## BaRu2Ge2 [Fddd], -1.5% (010) biaxial strain
r2SCAN meta-GGA results
lattice parameter a: 6.381 Å
b-axis lattice constant: 10.71 Å
c-axis lattice parameter: 12.43 Å
density: 7.580 g/cm3
avg. NN distance rNN: 2.597 Å
minimum first-shell distance around Ba: 3.461 Å

## C10H10Cl2HgN6O2 [P-1]
vdW-DF-cx results
V/N: 10.7 Å³/atom
experiment: volume 11.54 Å³/atom (298 K, diffraction)

## Sr4MgZnSb4 [Cm], +1.5% (001) biaxial strain
evGW0@r2SCAN results
theoretical E_gap: 1.29 eV

## V4Mo3Rh [P4/mmm]
GGA-PBEsol results
R at 589 nm: 63.96 %
RI at 193 nm: 0.782